DFT results

ordered Pd₂Ge₀.₅Si₀.₅ in Pmmn by GGA-PBE → volume per atom 14.9 Å³/atom
ordered Na₀.₅Li₀.₅SbF₆ in R3̄m by GGA-PBEsol → effective mass of electrons 0.95 mₑ
Ba₂TiSnO₆ in P4/mmm by GGA-PBEsol (remark: doubtful) → lattice parameter c 8.098 Å
InMnCl₃ in R3m by GGA-PBEsol (remark: not the ground state) → min. optical phonon freq. at Γ (imag. as negative) 22.50 cm-1
ZrMoTe₄ in P6̄m2, +4.5% isotropic strain within the (0001) plane by rev-vdW-DF2 (remark: doubtful) → N(E) within ~0.2 eV of EF 0.322 states/eV per atom
Bi₂WO₆ in Cmce, -1% uniaxial deformation along [001] by GGA-PBEsol → strain energy per atom 0.882 meV/atom, applied uniaxial stress (σ > 0 for tension) -2.023 GPa
rock salt CdSe by GGA-PBEsol → volume per atom 22.2 Å³/atom [experimental value: CdSe (P63mc): volume 28.05 Å³/atom (diffraction)]
HfNiGeSi in Pmn2₁, +2.4% isotropic strain within the (010) plane by SevenNet-0 (machine-learned potential) (remark: doubtful: it relaxed to a cell whose proportions differ from the given one's by over 8%) → volume per atom 16.0 Å³/atom
S in Pm-3m, +1.5% uniaxial strain along [111] by GGA-PBE (remark: doubtful: the k-mesh, or the interpolation on it, may be too coarse) → unit cell dimension a 2.577 Å, theoretical density 3.111 g/cm³, mean nearest-neighbour (NN) spacing 2.577 Å, minimum distance from S to its nearest neighbors 2.577 Å, longest center-to-vertex distance in the S coordination polyhedron 2.577 Å, avg. transverse strain εT -0.763 % [experimental value: unstrained S (rhombic α, Fddd): density 2.07 g/cm³ (293 K)]
LaYAl2O6 in Fm-3m by GGA-PBE → reciprocal of the direction-averaged inverse hole effective mass 0.783 mₑ
MgCd₂Hg₃Se₆ in P3m1, +3% uniaxial deformation along [11̄00] by HSE (remark: doubtful: the step to a band edge, which was taken from another method's bands, may not hold here) → computed bandgap 0.43 eV
NiAs-type NiSe by r²SCAN (remark: without LO-TO splitting) → maximum zone-center phonon frequency (no LO-TO splitting) 212 cm-1
Ba₂TiPbO₆ in P4/mmm by HSEsol → computed bandgap 1.62 eV
GaB3N2P2 in Cm by r2SCAN+D3(BJ) (remark: doubtful: it includes the strain energy of another functional's geometry) → heat of formation -0.30 eV/atom
ordered Sn₀.₅Ge₀.₅O₂ in P4̄2₁m by HSE06@PBE → computed bandgap 2.78 eV
IrCo₂ in C2/c, -0.75% isotropic strain within the (001) plane by GGA-PBE → longest center-to-vertex distance in the Co coordination polyhedron 2.602 Å, out-of-plane strain ε⊥ for the (001) orientation 0.425 %
ordered Na₀.₅Li₀.₅S in P3m1, +1.5% isotropic strain within the (0001) plane by rSCAN → effective mass of electrons 0.59 mₑ
MnI₂, nanosheet by r²SCAN (remark: not the ground state) → CBM depth below vacuum 3.86 eV
Sr₂HfSnS₆ in P3̄m1 by HSE → computed bandgap 1.48 eV
CsCl-type RbCl, +1.2% uniaxial deformation along [110] by RPBE → volume per atom 35.1 Å³/atom [experimental value: unstrained RbCl (Fm-3m): volume 35.63 Å³/atom (diffraction)]
CsZn₄As₃ in P4/mmm by GGA-PBEsol → heat of formation -0.28 eV/atom
baddeleyite-type TiO₂ in P2₁/c, +1% isotropic strain within the (100) plane by HSE (remark: doubtful: it includes the strain energy of another functional's geometry) → strain energy per atom 1.727 meV/atom
ordered Ge₁.₅Si₁.₅N₄ in R3, -1% isotropic strain within the (101̄0) plane by GGA-PBEsol → half-trace of the in-plane stress tensor (compression negative) -4.535 GPa
YLu₃Fe₄O₁₂ in Pm by PBE+U → unit cell dimension a 5.247 Å, lattice parameter b 7.660 Å, lattice parameter c 5.580 Å, conventional unit cell angle β 90.00 °
rutile SnO2 in P42/mnm, -3% biaxial strain in the (001) plane by rigid-ion Morse (force field) → strain energy per atom 29.06 meV/atom, half-trace of the in-plane stress tensor (compression negative) -13.46 GPa
Na₃Sb in P6₃/mmc, in the unit cell of Na₃As by SevenNet-l3i5 (machine-learned potential) → min. optical phonon freq. at Γ (imag. as negative) 41.88 cm-1
Ga₂Al₂NP₃ in Cm by HSE06+D3(BJ) → computed bandgap 1.78 eV
beta-Ga₂O₃, +1.2% isotropic strain within the (001) plane by MACE-MPA-0+D3(BJ) (machine-learned potential) → volume per atom 10.9 Å³/atom [experimental value: unstrained Ga2O3 (C2/m): volume 10.44 Å³/atom (273 K, diffraction)]
BaSrZrNbO₆ in F4̄3m by AM05 (remark: doubtful: it includes the strain energy of another functional's geometry) → heat of formation -3.02 eV/atom
DyNi₂Si₂ in I4/mmm by GGA-PBEsol → max. atomic spin moment ms 4.797 μ_B
Fe4Pt in I4/mmm by PET-OMat-S (machine-learned potential) → Voigt–Reuss–Hill shear modulus 59.91 GPa, isotropic Young's modulus in the Voigt–Reuss–Hill (VRH) scheme 160.7 GPa, elastic tensor component C11 218.5 GPa, elastic tensor component C12 128.4 GPa, elastic tensor component C13 155.8 GPa, elastic tensor component C33 203.2 GPa
LiCuIn₂S₄ in I4̄ by GGA-PBE → reciprocal of the direction-averaged inverse hole effective mass 0.469 mₑ, Voigt–Reuss–Hill shear modulus 21.04 GPa, isotropic Young's modulus in the Voigt–Reuss–Hill (VRH) scheme 55.24 GPa, elastic tensor component C11 63.97 GPa, elastic tensor component C12 40.26 GPa